In4Ga2Sb3As3 (Cm) by PET-MAD-S 1.6 (machine-learned potential) => minimum optical phonon frequency ω_min at the Γ point (imaginary modes negative) 37.78 cm-1
LaCu2 (P6/mmm), at 4.5 GPa by DFT (PBEsol) => a-axis lattice constant 4.225 Å, c lattice constant 3.610 Å, density ρ 7.912 g/cm³, mean nearest-neighbour (NN) spacing 2.638 Å, shortest Cu–neighbor distance in the first coordination shell 2.440 Å, distance from Cu to its farthest first-shell neighbor 2.440 Å [experiment: LaCu2 (P6/mmm) at ambient pressure: a = 4.345, c = 3.819 Å (diffraction)]
B2 nickel monoaluminide (Pm-3m) by DFT (PBE) => density ρ 5.879 g/cm³, mean nearest-neighbour (NN) spacing 2.505 Å, a-axis lattice constant 2.893 Å, mean distance between the aluminum site and the 8 closest atoms 2.505 Å [experiment: density = 5.86 g/cm³, a = 2.887 Å (298 K)]
hexagonal MoSSe (P-6m2), +2% (0001) biaxial strain by DFT-LDA (remark: without LO-TO splitting) => highest optical phonon frequency at Γ 452 cm-1 [experiment: MoSSe (Janus 2H-type monolayer, P3m1): highest zone-centre phonon = 444 cm⁻¹ (monolayer, 10 K, Raman)]
ZrPtSe4 (P2/m) by optB88-vdW => volume 24.1 Å³ per atom
orthorhombic AuCuNiSn (Pmn21), -0.5% [001] uniaxial strain by DFT-LDA => density of states N(E) averaged over approximately E_F ± 0.2 eV 0.464 states/eV per atom
orthorhombic Ge2NiPd (Pmn21) by DFT (PBEsol) => enthalpy of formation -0.40 eV atom⁻¹
orthorhombic K2MnS2 (Ibam), +0.8% [100] uniaxial strain by DFT (PBEsol) => volume 26.3 Å³ per atom [experiment: unstrained K2MnS2 (Ibam): volume = 27.06 Å³/atom (diffraction)]
BiCl3, sheet by DFT-LDA (remark: doubtful) => hole effective mass m_h* harmonically averaged over directions 3.144 m₀
cubic barium metastannate (Pm-3m) by PBE+rVV10L => volume 14.5 Å³ per atom [experiment: volume = 13.87 Å³/atom (diffraction)]
Ga4TeSe2S (Cm), +2.4% biaxial strain in the (001) plane by rev-vdW-DF2 => distance from Se to its farthest first-shell neighbor 2.483 Å, strain component in the direction normal to (001) -1.476 %
RbBe2BO3F2 (R32), -3% uniaxial strain along [0001] by mBJ => hole effective mass m_h* harmonically averaged over directions 3.723 m₀
Cd2ZnTe3 (P3m1) by DFT (PBEsol) => K_0 44 GPa
beta-indium(II) selenide by MACE-MPA-0+D3(BJ) (machine-learned potential) => volume 30.4 Å³ per atom
trigonal Al7Co4Cu3 (P3m1), -0.8% [11-20] uniaxial strain by MACE-MPA-0 (machine-learned potential) => volume 13.0 Å³ per atom
rhombohedral Pb7S4Se3 (R-3m), R-3m chemical order, 14% hetero-pairs by DFT (PBE) => calculated bandgap energy 0.44 eV
tetragonal CdO4RuSr (I4mm) by DFT (PBEsol) => density ρ 6.771 g/cm³, mean nearest-neighbour (NN) spacing 2.051 Å, a-axis lattice constant 3.780 Å, c lattice constant 12.53 Å, average distance from the Cd site to its first coordination shell 2.193 Å
tetragonal HfNbS4 (I-4m2), at p = 5 GPa by DFT (PBEsol) => volume 18.7 Å³ per atom
rhombohedral GePb3Si6 (R3m) by DFT (PBEsol) => density ρ 5.586 g/cm³, mean nearest-neighbour (NN) spacing 2.469 Å, a-axis lattice constant 4.145 Å, c lattice constant 51.72 Å, mean distance between the lead site and the 4 closest atoms 2.638 Å
rhombohedral Al2CS (R3m), -1% [11-20] uniaxial strain by PET-OMAD-S (machine-learned potential) (remark: without LO-TO splitting) => highest optical phonon frequency at Γ 727 cm-1
cubic AgRu3 (Pm-3m), constrained to the Ru3Rh lattice by PW91 => density of states N(E) averaged over approximately E_F ± 0.2 eV 1.459 states/eV per atom, mean carrier speed at the Fermi energy 3.543 10⁵ m/s, degree of spin polarisation around E_F 16.49 %, maximum spin magnetic moment on a single atom 0.369 Bohr magnetons
orthorhombic HfO8Sn3 (Immm) by HSE06 hybrid DFT => calculated bandgap energy 3.15 eV
YScN2 (P4/mmm), +0.8% uniaxial strain along [110] by DFT (PBE) => volume 13.3 Å³ per atom
trigonal C2CrMo (P-3m1) by SevenNet-0 (machine-learned potential) => volume 9.7 Å³ per atom
parkerite-type Bi2Pd3Se2 by r2SCAN meta-GGA => density of states N(E) averaged over approximately E_F ± 0.4 eV 0.305 states/eV per atom
Mn2ZrTiO6 (R3), +3.6% biaxial strain in the (0001) plane by DFT (PBEsol) (remark: not the ground state) => strain component in the direction normal to (0001) -3.327 %
orthorhombic MgO8SiV2 (Amm2) by HSE03 => calculated direct gap E_g,dir 2.037 eV
monoclinic ordered YTa0.5Nb0.5O4 (C2) by DFT (PBEsol) => speed of sound (shear waves, polycrystal) 3.313 km/s, Θ_D (elastic) 480.3 K
rhombohedral rubidium hexafluoroarsenate(V) (RbAsF6) (R-3), -2.4% [0001] uniaxial strain, lateral dimensions fixed by DFT (PBE) => calculated direct gap E_g,dir 5.242 eV
rhombohedral ordered NbSTe0.5Se0.5 (R3m), +0.75% (0001) biaxial strain by PBE+D3(BJ) => a-axis lattice constant 3.448 Å, c lattice constant 73.57 Å, density ρ 6.003 g/cm³, mean nearest-neighbour (NN) spacing 2.543 Å, shortest Se–neighbor distance in the first coordination shell 2.621 Å, distance from Se to its farthest first-shell neighbor 2.623 Å
orthorhombic BaCa2O9Ti3 (Cmmm) by DFT (PBE) => minimum optical phonon frequency ω_min at the Γ point (imaginary modes negative) -178.0 cm-1
tetragonal ordered BaCl0.4Br1.6 (P4/n) by PET-MAD-S 1.6 (machine-learned potential) => volume 35.5 Å³ per atom